Simulation summary

Within DFT-HSE06, BaSmCuO5B (P4bm) (remark: 4f moments left out) is found to have a maximum absolute local magnetic moment on Cu (atomic-sphere integration) of 0.68 μB. Mg2FeO4 (Cmmm) was studied in DFT-HSE06, where its maximum absolute local magnetic moment on Fe (atomic-sphere integration) equals 1.91 μB. MoTiNiO6 (P42nm) was studied in DFT-HSE06, where its maximum absolute local magnetic moment on Ni (atomic-sphere integration) equals 1.70 μB. Within DFT-HSE06, C30H20Cu4N2O16 (P-1) is found to have a maximum absolute local magnetic moment on Cu (atomic-sphere integration) of 0.77 μB. Within DFT-HSE06, MoFeCa2O6 (C2/m) is found to have a maximum absolute local magnetic moment on Fe (atomic-sphere integration) of 3.50 μB. When MoFeCa2O6 (P21/c) is measured, the ordered moment is 4 μB (for Fe, neutron diffraction). NiP2TeO8 (P21/m) was studied in DFT-HSE06, where its maximum absolute local magnetic moment on Ni (atomic-sphere integration) equals 1.73 μB. Within DFT-HSE06, VScRbBr6 (P-31c) is found to have a maximum absolute local magnetic moment on V (atomic-sphere integration) of 2.59 μB. U2Ba3O4N3 (Immm) was studied in DFT-HSE06, where its maximum absolute local magnetic moment on U (atomic-sphere integration) equals 0.88 μB.